DFT-PBEsol run on MnFe2Cd in P4/mmm finished: formation energy per atom = 0.39 eV/atom
DFT-r2SCAN run on YScO4 in Cm, under biaxial strain of +0.5% in the (001) plane finished: mean atomic volume = 11.8 Å^3/atom
HSE06+D3 run on C2N2 in Pbca, at 0.5 gigapascals finished: mean atomic volume = 16.4 Å^3/atom
SevenNet-0 (machine-learned potential) run on Ga2Al2B3N7 in Imm2 finished: mean atomic volume = 8.7 Å^3/atom
DFT (LDA) run on NiO in Fm-3m, spins ferromagnetic finished: electronic density of states near the Fermi level (within about 0.4 eV) = 1.002 states/eV per atom, largest local spin magnetic moment μ_spin = 0.000 μB [lab value: NiO (Fm-3m): ordered moment 1.94 μB (for Ni, at 2 K, by neutron diffraction, on a powder)]
DFT-r2SCAN run on HfTi4W5 in P4/mmm finished: crystal density = 13.08 g/cm^3, mean distance to the closest neighbouring atom = 2.751 Å, cell length a = 3.219 Å, lattice constant c = 15.80 Å, average nearest-neighbor distance at the 8-coordinate Hf site = 2.890 Å
AM05 run on wurtzite ZnTe, +1% uniaxial strain parallel to [11-20] finished: direction-averaged hole mass mh (harmonic mean) = 0.239 mₑ, E_strain = 0.545 meV/atom, σ_uniaxial (tensile > 0) = 0.638 GPa [lab value: unstrained ZnTe (F-43m): hole mass 0.65 m_e (298 K)]
DFT-r2SCAN run on RuIr8 in I4/mmm, -3% uniaxial strain parallel to [100] finished: lattice constant c = 3.886 Å, crystal density = 21.64 g/cm^3, mean distance to the closest neighbouring atom = 2.627 Å, distance from ruthenium to the closest atom in its first coordination shell = 2.628 Å, longest center-to-vertex distance in the Ru coordination polyhedron = 2.710 Å, strain averaged over the two transverse directions = 0.696 %
MACE-MPA-0 (machine-learned potential) run on In3SnBi in P21/m (remark: doubtful: it relaxed to a cell whose proportions differ from the given one's by over 8%) finished: formation energy per atom = 0.01 eV/atom
PBEsol+SOC run on SiP2 in Pa-3, on the lattice of GeP2 finished: electronic density of states near the Fermi level (within about 0.4 eV) = 0.171 states/eV per atom
MACE-MPA-0 (machine-learned potential) run on BeAu2SiTe4 in I-42m finished: C44 = 17.08 GPa, VRH Poisson's ratio = 0.377, longitudinal acoustic velocity (polycrystalline average) = 3.113 km s⁻¹, polycrystalline transverse sound velocity = 1.383 km s⁻¹, ΘD (elastic) = 152.3 K
OFR2 run on RbCrSe2 in R-3m, at the lattice parameters of CsCrSe2 finished: largest local spin magnetic moment μ_spin = 3.095 μB
PET-OMat-S (machine-learned potential) run on Cr2ZnN in P6_3/mmc (remark: doubtful: it relaxed to a cell whose proportions differ from the given one's by over 8%) finished: bulk modulus B0 = 129 GPa
DFT-HSE06 run on MnAu3Al in P21/m finished: calculated energy band gap = 0.00 eV
rSCAN run on KNaNb2O6 in Amm2 (remark: doubtful: it includes the strain energy of another functional's geometry) finished: formation energy per atom = -2.78 eV/atom
DFT-PBEsol run on Nb3Cr5C4 in P4mm, no spin finished: electronic density of states near the Fermi level (within about 0.4 eV) = 0.709 states/eV per atom, total energy with respect to the ferromagnetically initialized calculation = 25.54 meV per Cr atom